Simulation summary

| Crystal | Space group | System | experiment | Method | Remark | Result |
|---|---|---|---|---|---|---|
| tetragonal Ni2CoFe2 | No. 107 | - | - | PET-OMat-S (machine-learned potential) | - | E_form 0.03 eV/atom |
| FeCd2O6 | - | sheet | - | DFT (PBE) | doubtful: the run may have ended in a false, metastable or unconverged electronic or spin state | magnetic moment per atom 0.27 μB per atom |
| Sn2C3Si3 | P3m1 | - | - | DFT (r2SCAN) | - | average DOS within approximately ±0.2 eV of the Fermi level 0.202 states/eV per atom |
| calomel (HgCl) | - | - | band gap = 3.5 eV | optB88-vdW | - | computed bandgap 1.87 eV |
| orthorhombic MnFeNaO4 | No. 74 | - | - | PET-OMat-S (machine-learned potential) | not the ground state | modulus of rigidity (Hill average) 45.06 GPa; polycrystalline Young's modulus (Hill) 120.1 GPa; isotropic Poisson ratio (VRH) 0.333; longitudinal wave velocity of the polycrystalline aggregate 6.667 km/s; polycrystalline shear wave velocity 3.338 km/s; Θ_D (elastic) 492.4 K |
| rhombohedral ordered Sn0.5Ge0.5Se0.5Te0.5 | No. 160 | - | - | rev-vdW-DF2 | - | E_form -0.28 eV/atom |
| hexagonal ordered W0.75Mo0.25S2 | No. 187 | - | - | PBE+D3(BJ) | - | E_form -0.98 eV/atom |
| cubic ordered Al0.75Ga0.25N | No. 221 | - | - | DFT (PBEsol) | - | lowest zone-center optical phonon frequency (negative if imaginary) 224.6 cm-1 |
| cubic FeSr2H6 | No. 225 | - | - | LDA (VWN) | - | computed smallest direct gap 1.119 eV |
| rhombohedral GaP | No. 166 | (10-10) biaxial strain, ε = -2.4% | - | DFT (PBE) | - | lowest zone-center optical phonon frequency (negative if imaginary) 66.02 cm-1 |
| trigonal HfWTe4 | No. 156 | - | - | rev-vdW-DF2 | - | volume per atom 27.6 Å3/atom |
| rhombohedral ordered In0.5Ga0.5AlO3 | No. 146 | uniaxial strain ∥ [1-100]: +1.5% | - | HSE06@PBE | - | computed smallest direct gap 4.685 eV |
| trigonal In3PAs2 | No. 156 | uniaxial strain ∥ [0001]: +2% | - | DFT (PBE) | - | strain energy 3.091 meV atom⁻¹; stress along the uniaxial loading direction (positive for tension) 1.739 GPa |
| FeBr2 | - | sheet | - | hybrid DFT (HSE06) | doubtful: this k-mesh is coarse for a metal | electron work function 5.47 eV |
| orthorhombic ZrWSi2 | No. 26 | - | - | DFT (LDA) | doubtful: it includes the strain energy of another functional's geometry | E_form -0.43 eV/atom |
| monoclinic ordered Sn0.0625Ge0.1875Si0.75 | No. 8 | (100) biaxial strain, ε = +1.6% | - | HSE06@PBE | doubtful: the step to a band edge, which was taken from another method's bands, may not hold here | computed smallest direct gap 0.965 eV |
| tetragonal CuLiCsF4 | No. 123 | - | - | HSEsol | - | maximum local spin moment 0.818 μB |
| Ag3In4Sb | Pm | +1.5% shear strain between [100] and [010] | - | SevenNet-l3i5 (machine-learned potential) | - | strain energy 0.164 meV atom⁻¹; shearing stress 0.141 GPa |
| orthorhombic GeSb2Se2Te2 | No. 44 | - | - | PET-OMAD-S (machine-learned potential) | - | volume per atom 28.6 Å3/atom |
| W2MoReS8 | Pmm2 | - | - | DFT (LDA) | - | average DOS within approximately ±0.4 eV of the Fermi level 0.229 states/eV per atom |
| Hf2TiVO8 | Cm | +1.2% biaxial strain in the (001) plane | - | MACE-MPA-0+D3(BJ) (machine-learned potential) | - | volume per atom 13.6 Å3/atom |
| BiOI | - | sheet | - | RPBE | - | valence band maximum below the vacuum level 6.17 eV |
| 1T-NbSe2 | - | - | NbSe2 (P-6m2): volume = 22.24 Å³/atom (diffraction) | optB88-vdW | - | volume per atom 22.5 Å3/atom |
| KLuS2 | R-3m | +1.5% biaxial strain in the (10-10) plane | - | DFT (PBEsol) | - | strain energy 3.313 meV atom⁻¹; mean in-plane stress (negative in compression) 1.443 GPa |